First-principles data

According to r2SCAN, BiPO4 (bismuth phosphate) (No. 65) has a volume of 11.5 Å³/atom. As measured, BiPO4 (P21/m) has a volume of 13.44 Å³/atom (diffraction).

At the PBE level, ordered Ge1.5Si1.5N4 (No. 6) ((100)-plane biaxial strain: +1.2%) shows a volume of 11.9 Å³/atom.

According to SevenNet-0 (machine-learned potential), TiGe (F-43m) has a volume of 24.8 Å³/atom.

At the PET-OMat-S (machine-learned potential) level, MnO2Zn (No. 26) ((001)-plane biaxial strain: -2%) shows a volume of 13.0 Å³/atom.

At the PBEsol level, CaNiZn (No. 74) (under 3 GPa pressure) shows a volume of 16.1 Å³/atom.

According to SevenNet-l3i5 (machine-learned potential), ramsdellite manganese dioxide ((001)-plane biaxial strain: -1.5%) has a volume of 10.6 Å³/atom. In experiments on unstrained MnO2 (Pnma), the volume is 9.87 Å³/atom (diffraction).

At the LDA level, ordered HgS0.5Te0.5 (No. 156) shows a volume of 29.2 Å³/atom.

At the PBEsol level, Ga3La (No. 221) shows a volume of 21.2 Å³/atom.

At the PBE level, ordered Cu2S0.5Se0.5 (No. 38) shows a volume of 17.9 Å³/atom.

According to GFN1-xTB (tight binding), AlB3P4 (Imm2) has a volume of 18.8 Å³/atom.

According to PBE, NbReP (Pnma) has a volume of 14.8 Å³/atom.

At the PBEsol level, CdPb3Te4 (No. 74) ((100)-plane biaxial strain: -1.6%) shows a volume of 31.0 Å³/atom.

At the PET-MAD-S 1.6 (machine-learned potential) level, AgBaGaF6 (P312) shows a volume of 17.0 Å³/atom.

At the PET-OMAD-S (machine-learned potential) level, AgLaO2 (No. 166) shows a volume of 18.9 Å³/atom.

According to PBEsol, KYSi2O6 (I-42m) has a volume of 9.4 Å³/atom.

At the LDA level, MoNbS3Se (No. 156) shows a volume of 18.3 Å³/atom.